crystal, symmetry, case, experimental value, theory, remark, result
Cu12Sb4S13, I-43m, -, -, r²SCAN, -, calculated band gap 0.00 eV
Cu2MnAl Heusler alloy, "Fm-3m, #225", -, "saturation moment per atom = 0.9 μB (single crystal, 4 K, vibrating sample magnetometer)", rev-vdW-DF2, -, net magnetic moment μ 0.86 μ_B/atom
Cs2Hg3S4, "Ibam, #72", -, "a = 6.278, b = 11.601, c = 14.431 Å (293 K, diffraction, on the paper's own axes)", HSE06, -, a 6.393 angstrom; cell length b 11.710 angstrom; cell parameter along the c axis 14.592 angstrom
cubic NbC, -, -, formation enthalpy = -134.9 kJ/mol (298 K), GGA-PBEsol, -, E_form -0.62 eV per atom
D022 TiAl3, I4/mmm, -, a = 3.85 Å (tI8), rVV10, -, a 3.838 angstrom; cell parameter along the c axis 8.611 angstrom
LiV3O8, P21/m, -, -, RPBE, -, E_form -2.19 eV per atom
paraelectric SbSI, -, -, band gap = 1.88 eV, "HSE06, corrected for spin-orbit coupling", -, calculated band gap 2.14 eV
KPb2Cl5, "P21/c, #14", -, -, r2SCAN-L, it relaxed far from the starting structure; without LO-TO splitting, maximum zone-center phonon frequency (no LO-TO splitting) 213 cm⁻¹
FeOCl, "Pmmn, #59", -, "bulk modulus = 45 GPa (FeOCl type, 6 K, XRD equation of state)", "vdW-DF-cx, under hydrostatic pressure", -, bulk modulus 17 GPa
bismite (Bi2O3), -, at the r²SCAN equilibrium geometry, "formation enthalpy = -573.9 kJ/mol (α (bismite), 298 K)", RPA, -, E_form -1.30 eV per atom
Ba2YCu3O7, Pmmm, -, "a = 3.819, b = 3.883, c = 11.669 Å (295 K, on the paper's own axes)", MS2, -, a 3.822 angstrom; cell length b 3.867 angstrom; cell parameter along the c axis 11.622 angstrom
ErVO4, I41/amd, -, volume = 13.17 Å³/atom (diffraction), SCAN, -, V/N 12.8 Å³ per atom
Bi2ZnB2O7, "Pba2, #32", -, "a = 10.823, b = 11.016, c = 4.884 Å (293 K, diffraction, on the paper's own axes)", B3LYP, -, a 10.965 angstrom; cell length b 11.179 angstrom; cell parameter along the c axis 4.947 angstrom
cubic ZrN, -, -, volume = 11.99 Å³/atom (diffraction), revPBE+D3, -, V/N 11.7 Å³ per atom
Pb4V2O4(Se2O5)(SeO3)4, "Fdd2, #43", -, "a = 12.215, b = 25.029, c = 13.015 Å (296 K, diffraction, on the paper's own axes)", BLYP, -, a 12.515 angstrom; cell length b 26.980 angstrom; cell parameter along the c axis 13.929 angstrom
orthorhombic LaScO3, -, -, -, optB86b-vdW, -, E_form -3.75 eV per atom